DFT results

We ran HSE12s on AlTiTa (#129) and found that its calculated band gap E_g is 0.0 eV.

When CaNbB4 (#191) is calculated with PBEsol+DMFT, the largest local d moment surviving at long times in the paramagnet is 0.044 Bohr magnetons, the max. instantaneous d moment is 1.670 Bohr magnetons and the m*/m_band is 1.029.

We ran PET-OMAD-S (machine-learned potential) on Mg2AlB6 (R-3m) and found that its V/N is 9 A^3/atom.

When Si6SnC2Ge3 (#42) is calculated with HSE12s, the electron band mass is 0.24 m0.

When GaS (#160) is calculated with r2SCAN+D3(BJ), the V/N is 21 A^3/atom. In experiments on GaS (P63/mmc), the volume is 21.57 Å³/atom (diffraction).

We ran PET-MAD-S 1.6 (machine-learned potential) on HfSi3C4 (#115) (remark: doubtful: the cell is unstable against strain in DFT) and found that its shear modulus (VRH average) is 80.08 GPa, its VRH-averaged elastic modulus E is 211.1 GPa, its elastic stiffness constant C11 is 421.8 GPa, its elastic stiffness constant C12 is 33.68 GPa, its elastic stiffness constant C13 is 128.5 GPa and its elastic stiffness constant C33 is 318.0 GPa.

We ran GGA-PBEsol on Ti3N (#167) (remark: without LO-TO splitting) and found that its ω_max(Γ) is 598 cm-1.

When La6MoSe12 (#148) is calculated with PET-OMAD-S (machine-learned potential) (remark: without LO-TO splitting), the ω_max(Γ) is 208 cm-1.